{"compound": "gehlenite (Ca₂Al₂SiO₇)", "method": "r²SCAN", "bulk modulus B0 [GPa]": 113, "observed": "Ca2Al2SiO7 (alloy, P-421m): bulk modulus = 106.1 GPa (synchrotron X-ray diffraction)"}
{"compound": "CuAu-ordered GaAlAs₂", "space_group": "No. 115", "method": "r2SCAN+rVV10", "calculated density [g/cm^3]": 4.53, "ΔE vs. competing phases [meV per atom]": 4, "cohesive energy (E_coh) [eV atom⁻¹]": 3.74}
{"compound": "zinc-blende SnGe(311) surface", "method": "r2SCAN+rVV10", "surface energy σ [J/m2]": 1.10}
{"compound": "KNaO (potassium sodium oxide)", "space_group": "No. 129", "method": "EOM-CCSD", "F-centre mean absorption energy ⟨E_abs⟩ (EOM-CCSD) [eV]": 3.74, "position of the lowest-energy component of the F-center band from equation-of-motion CCSD [eV]": 3.63, "F-center band splitting (EOM-CCSD) [eV]": 0.16}
{"compound": "Ce₃B₂N₄", "space_group": "No. 71", "method": "r²SCAN", "formation enthalpy [eV atom⁻¹]": -1.55}
{"compound": "CoTi₂O₅ (cobalt titanium oxide)", "space_group": "No. 36", "method": "r2SCAN+U", "formation enthalpy [eV atom⁻¹]": -2.78}
{"compound": "ScSbSe₃", "space_group": "No. 62", "method": "HSE06", "theoretical band gap [eV]": 1.65}
{"compound": "Sr₂AgScO₄ (strontium silver scandium oxide)", "space_group": "No. 123", "method": "r²SCAN", "elastic shear modulus [GPa]": 31, "elastic modulus (E) [GPa]": 83}
{"compound": "La₃SbS₆", "space_group": "No. 36", "method": "r²SCAN", "ε∞ (r2SCAN)": 6.99}
{"compound": "rhombohedral GeTe", "method": "r2SCAN+rVV10", "atomic volume [Å³/atom]": 27.2, "observed": "GeTe (Fm-3m): volume = 27.16 Å³/atom (diffraction)"}
{"compound": "Ba₈Ag₇SnTe₈F₈", "space_group": "No. 22", "method": "r2SCAN+rVV10", "atomic volume [Å³/atom]": 25.3}
{"compound": "AlNbBr₈ (aluminum niobium bromide)", "space_group": "No. 63", "method": "evGW0 from r2SCAN", "evGW0 direct band gap [eV]": 3.89}
{"compound": "rock-salt YS", "space_group": "No. 225", "method": "r²SCAN", "atomic volume [Å³/atom]": 21.1, "observed": "volume = 20.65 Å³/atom (diffraction)"}
{"compound": "K2SnBr6", "space_group": "P21/c", "system": "(10-2) surface", "method": "r2SCAN+rVV10", "CO adsorption energy with the functional used in this calculation [eV]": -0.25, "intramolecular bond distance in adsorbed CO [Å]": 1.124}
{"compound": "Zn₂Ta₂O₇ (zinc tantalum oxide)", "space_group": "No. 227", "method": "r²SCAN", "bulk modulus B0 [GPa]": 160}
{"compound": "Nb2PdSn", "space_group": "Immm", "method": "r2SCAN+rVV10", "theoretical band gap [eV]": 0.00}
{"compound": "Ba₇Mg₂Mn₃V₂O₂₀", "space_group": "No. 166", "method": "r2SCAN+U", "atomic volume [Å³/atom]": 14.1}
{"compound": "KBa₂Al₂F₁₁ (potassium barium aluminum fluoride)", "space_group": "No. 139", "method": "HSE06", "theoretical direct gap Eg^dir [eV]": 9.56}
{"compound": "MgCd2Se2S", "space_group": "Cmc21", "system": "(110) surface", "method": "r²SCAN", "surface energy σ [J/m2]": 0.40}
{"compound": "garnet-type Ca₃In₂Ge₃O₁₂(211) surface", "method": "r²SCAN", "remark": "may be polar", "surface energy σ [J/m2]": 1.79}
{"compound": "K₄TeO₅(001) surface", "space_group": "No. 136", "method": "r²SCAN", "surface energy σ [J/m2]": 0.53}
{"compound": "Zr-Ta-Os compound ZrTaOs", "space_group": "No. 129", "system": "(001)-oriented surface", "method": "RPBE", "RPBE Ead(CO) [eV]": -3.43}
{"compound": "Hf₂N (hafnium nitride)", "space_group": "No. 136", "system": "(111)-oriented surface", "method": "r²SCAN", "surface energy σ [J/m2]": 2.19}
{"compound": "Li4C3", "space_group": "C2/m", "system": "element: C", "method": "r²SCAN", "mean screening shift of the C 1s core level [eV]": -0.01}
{"compound": "AuThN (gold thorium nitride)", "space_group": "No. 129", "method": "r²SCAN", "bulk modulus B0 [GPa]": 95}
{"compound": "HgPdP2O7", "space_group": "C2/c", "method": "HSE06", "theoretical direct gap Eg^dir [eV]": 3.50, "theoretical band-gap energy (incl. SOC) [eV]": 3.39}
{"compound": "U2Tc", "space_group": "Cmmm", "method": "r2SCAN+rVV10", "particle elongation (Gibbs–Wulff construction)": 1.01, "equilibrium crystal shape (ECS) flatness": 1, "Wulff-averaged surface energy [J/m2]": 1.929, "5 nm particle formation energy [eV atom⁻¹]": 0.331}
{"compound": "Mg₂CdTe₃ (magnesium cadmium telluride)", "space_group": "No. 9", "method": "r2SCAN+rVV10", "calculated density [g/cm^3]": 4.46, "ΔE vs. competing phases [meV per atom]": 2, "cohesive energy (E_coh) [eV atom⁻¹]": 2.94}
{"compound": "Ba5In2Sb6", "space_group": "Pbam", "system": "(041) surface", "method": "r²SCAN", "remark": "on (041), N next to Ba, H to Ba and Sb", "r2SCAN E_act for NH₃_ads dissociation [eV]": 1.15, "r²SCAN barrier height Eb for dissociative chemisorption of gaseous NH₃ [eV]": 0.37, "r²SCAN transition state energy for dissociative chemisorption of NH₃ [eV]": 0.367}
{"compound": "Ag-In compound Ag₄In₃", "space_group": "No. 139", "system": "(110)-oriented surface", "method": "r²SCAN", "vacuum work function [eV]": 4.26}
{"compound": "Ca-Mg-Ag compound Ca₂MgAg₃", "space_group": "No. 11", "system": "neutral calcium vacancy (V_Ca), calcium chemical potential at its upper limit", "method": "r²SCAN", "energy of formation [eV]": 1.98}
{"compound": "tetragonal KN₃", "space_group": "No. 140", "method": "an optimally tuned hybrid (PBE-based)", "min. direct gap minus Eg (optimally tuned hybrid DFT) [eV]": 0.00, "tuned fraction of short-range exact exchange [%]": 42.7, "spread Ω of the Wannier function used in the optimal tuning [Å²]": 2.40}